First-principles data

crystal; symmetry; case; method; remark; result; experiment
FRbS₂Sn; P2₁/m; -; SCAN+rVV10; -; calculated minimum direct energy gap 2.465 eV; -
rocksalt BaTe; Fm3̄m; -; B3PW91; -; calculated minimum direct energy gap 3.014 eV; -
NO₃Sc₄; Pm3̄m; -; SevenNet-0 (machine-learned potential); -; "isotropic shear modulus μ (Hill approximation) 68.60 GPa; VRH-averaged elastic modulus E 183.3 GPa; elastic stiffness coefficient c11 336.7 GPa; elastic stiffness coefficient c12 110.8 GPa; elastic stiffness coefficient c44 48.55 GPa; Poisson's ratio (Voigt–Reuss–Hill average) 0.336"; -
C15 Cr₂Nb; -; -; BEEF-vdW; without LO-TO splitting; highest optical phonon frequency at Γ 408 cm-1; -
Ca₂CuO₃; Immm; -3% uniaxial strain along [100], other dimensions held; DFT-PBEsol; -; calculated band gap Eg 0.0 eV; unstrained Ca2CuO3 (Immm): band gap 1.7 eV (electron spectroscopy)
Mn₆NbTa₂V₃; Cmmm; +3% biaxial strain in the (010) plane; HSE12; -; "density of electronic states g(E) within roughly 0.4 eV on either side of the Fermi level 0.179 states/eV per atom; strain energy Es 32.60 meV per atom; ⟨σ∥⟩ (tension positive) 13.05 GPa"; -
ordered In₀.₇₅Al₀.₂₅As₀.₅Sb₀.₅; P3m1; -1% uniaxial strain along [0001]; DFT (LDA); -; calculated band gap Eg 0.0 eV; -
O₄PtSn; P2/m; -; WC; -; calculated minimum direct energy gap 0.394 eV; -